GW (G0W0 from PBE) predicts that rock-salt KCl (Fm3̄m, #225) has a calculated band gap of 7.87 eV. Measurements on KCl (Fm-3m) find a band gap of 8.5 eV.